* TaBiO₄ (Cmmm), started as Cmmm: MACE-MPA-0 (machine-learned potential) volume 14.6 Å^3/atom; vs expt.: TaBiO4 (Pnna): volume 13.72 Å³/atom (diffraction)
* Sr2ZrSnO6 (P4/mmm), at 3 GPa: DFT (PBE) lattice constant a 4.128 Å, unit-cell edge length c 8.191 Å, theoretical density 5.724 g cm⁻³, ⟨dNN⟩ 2.217 Å, minimum first-shell distance around Sn 2.027 Å, first-shell Sn bond distance (max.) 2.064 Å
* P (Cmce), +1% biaxial strain in the (010) plane, other dimensions held: PBE+D3(BJ) lowest zone-centre optic mode frequency (negative when imaginary) 92.66 1/cm
* In₂Li₂SeS₃ (C2): DFT (r2SCAN) E_form -1.12 eV per atom